Compound  Symmetry  System  Functional  Remark  Result  experimental value
WCrPd4  P4/mmm  -  PBEsol  not the ground state; doubtful  density of states within about 0.2 eV of the Fermi level 0.943 states/eV per atom  -
HfPt3  Pm-3m  with the lattice vectors of CrPt3  HSE12s  -  density of states within about 0.2 eV of the Fermi level 0.047 states/eV per atom; shear modulus (Hill average) 165.0 GPa; Young's modulus (Hill average) 429.0 GPa; elastic constant C11 522.2 GPa; elastic constant C12 275.9 GPa; elastic constant C44 200.7 GPa  -
PrAlH6  R-3m  -  TASK  -  largest spin moment on one atom 1.846 μB  -
ordered MgS0.25Se0.75  Amm2  -  PET-OMat-S (machine-learned potential)  -  energy of formation -1.29 eV/atom  -
GeS2  P4_2/nmc  under 2 GPa pressure  r2SCAN50  -  computed smallest direct gap 5.231 eV  -
Ir2Pt2Cu3  C2/m  -  r2SCAN  -  volume 13.6 Å³/atom  -
NbMo2Ge2Si4  Fmm2  -  r2SCAN  -  energy of formation -0.32 eV/atom  -
CSe2  P4_2/mnm  -  r2SCAN+D3(BJ)  -  volume 30.7 Å³/atom  -
Cs2Mg2Zn6As3P3  Fmm2  Fmm2 configuration, 47% heteroatomic pairs  HSE06  -  volume 23.5 Å³/atom  -
Hf2CoNiSi2Ge2  P1  P1 configuration, 38% heteroatomic pairs  r2SCAN  -  density 9.672 g/cm³; mean distance to the nearest neighbour 2.441 Å; lattice constant a 6.283 Å; lattice constant b 6.552 Å; lattice constant c 6.566 Å  -
Ta3Si  I-4  -  HSE06  -  density of states within about 0.4 eV of the Fermi level 0.459 states/eV per atom  -
In4NAs3  Pmm2  -  HSE06  -  density of states within about 0.2 eV of the Fermi level 0.018 states/eV per atom  -
ilmenite-type ZnSnO3  -  under uniaxial strain of -1% in the [0001] direction  r2SCAN0  -  computed smallest direct gap 4.629 eV  unstrained ZnSnO3 (R-3): optical gap 3.7 eV (at an unstated temperature, by optical absorption)
Cd2TaN3  C2/m  under uniaxial strain of +2.4% in the [100] direction  HSE06  -  computed smallest direct gap 2.233 eV; energy relative to the unstrained cell 4.694 meV/atom; uniaxial stress, positive in tension 4.894 GPa  -
ZrCd2  I41/amd  -1.5% biaxial strain in the (001) plane  r2SCAN  -  strain normal to the (001) plane 2.106 %  -
MnB2GeO6  R-3  magnetic ordering: ferromagnetic  HSE06  -  net moment 0.50 μB/atom  -
Ir3Te4  R-3m  (11-20) plane strained biaxially by -0.8%  PBEsol  -  density of states within about 0.2 eV of the Fermi level 0.818 states/eV per atom; energy relative to the unstrained cell 1.022 meV/atom; mean in-plane stress, positive in tension -0.951 GPa  -
ScHI2  R3m  under +3% shear between [1-100] and [0001]  rVV10  -  hole mass (harmonic mean over directions) 1.088 m_e; energy relative to the unstrained cell 0.560 meV/atom; shear stress 0.257 GPa  -
Co9ZnGa2  P4/mmm  (001) plane strained biaxially by -1.5%  PBEsol  -  density of states within about 0.4 eV of the Fermi level 1.438 states/eV per atom; spin polarisation near the Fermi level -72.85 %; largest spin moment on one atom 1.499 μB; energy relative to the unstrained cell 2.165 meV/atom; mean in-plane stress, positive in tension -2.260 GPa  -
C6F4Br2  P2_1/c  -  rVV10  -  mean electron mass 0.61 m_e  -
NiPd4In  Cmmm  at 6 GPa  HISS  doubtful: it relaxed to a cell whose proportions differ from the given one's by over 8%  volume 14.7 Å³/atom  -
NbSnPtTe6  R3  (0001) plane strained biaxially by -1%  rVV10  -  computed band gap 0.00 eV  -
Ca2MgNi4Al3  P-4m2  -  r2SCAN  -  volume 17.2 Å³/atom  -
BaCa2ZnSnSiO8  P3  -  PBEsol  -  volume 13.4 Å³/atom  -
C12H16Cl2AuN4O2  P-1  (001) plane strained biaxially by -1.6%  r2SCAN+D3(BJ)  -  computed band gap 0.00 eV  -
SrO2  Pnma  under 10 GPa pressure  PBEsol+D3  doubtful  hole mass (harmonic mean over directions) 1.693 m_e  -
stannite Cu2CdGeTe4  -  under uniaxial strain of -1% in the [001] direction  PET-OMat-S (machine-learned potential)  -  volume 29.4 Å³/atom  -
Ga2Al4P3Sb3  P-4m2  under biaxial strain of -3.6% in the (001) plane, other dimensions fixed  rMGGAC  -  hole mass (harmonic mean over directions) 0.272 m_e  -
Hg5Cu3  P4/mmm  -  PBEsol  doubtful: the cell is unstable against strain in DFT  elastic constant C11 96.72 GPa; elastic constant C12 95.21 GPa; elastic constant C13 79.14 GPa; elastic constant C33 83.77 GPa; elastic constant C44 -18.25 GPa  -
Ta2IrCo3Ni2  Cmmm  -  PBEsol  -  volume 12.3 Å³/atom  -
FeRu2  I4/mmm  -  WC  -  energy of formation 0.10 eV/atom  -
Ti3Ru2Cu  P4/mmm  -  LDA (VWN)  -  density of states within about 0.2 eV of the Fermi level 0.732 states/eV per atom  -